Computed values

Compound, Symmetry, Method, Remark, Modulus of elasticity in shear (isotropic) [GPa], Isotropic Young's modulus [GPa], Poisson's ratio (polycrystalline average), Elastic constant C11 [GPa], Elastic constant C12 [GPa], Elastic constant C13 [GPa], expt.
MgCu2-type Fe2Zr, -, RPBE, -, 72.2, 184, 0.272, 212, 95.5, 95.5, "shear modulus 75.6 GPa (C15 Laves, polycrystal, corrected for porosity, ultrasonic pulse-echo), Young's modulus 186 GPa (polycrystal, sound velocities), Poisson's ratio 0.26 (polycrystal, derived from the sound-velocity E and G of Okada et al.)"
cubic iridium triarsenide (IrAs3), Im-3, r²SCAN0, -, 110, 269, 0.221, 319, 81.2, 81.2, -
B2 ruthenium aluminide, Pm-3m, revPBE, -, 103, 264, 0.278, 306, 144, 144, "shear modulus 106 GPa (polycrystal, experimental column of Table 8), Young's modulus 267 GPa (B2), Poisson's ratio 0.28 (polycrystal, experimental column of Table 8)"
LiN3, C2/m, vdW-DF3-opt2, -, 17.6, 46.1, 0.309, 73.8, 21.3, 16.6, -
spherocobaltite (cobalt(II) carbonate), -, HSE06+D3, D3 may have made this false, 63.9, 166, 0.297, 275, 114, 84.0, -
pyrope garnet Al2Mg3Si3O12, -, DFT (PBE), -, 81.7, 209, 0.277, 267, 100, 100, "shear modulus 90 GPa (garnet), Poisson's ratio 0.27 (pyrope, 298 K), C11 296.2 GPa (pyrope, garnet, single crystal, 298 K), C12 111.1 GPa (single crystal, Brillouin spectroscopy)"
gamma-TiAl, P4/mmm, rVV10, -, 70.9, 177, 0.248, 208, 57.6, 88.1, "TiAl (γ, P4/mmm): shear modulus 70.1 GPa, Young's modulus 175 GPa, Poisson's ratio 0.238"
cubic rubidium calcium fluoride (RbCaF3), Pm-3m, DFT (LDA), -, 31.4, 81.0, 0.288, 142, 24.7, 24.7, "shear modulus 27.28 GPa (perovskite, 298 K, Hill average of measured single-crystal constants, ultrasonic pulse), Poisson's ratio 0.27 (perovskite, 298 K, Hill average of measured single-crystal constants, ultrasonic pulse)"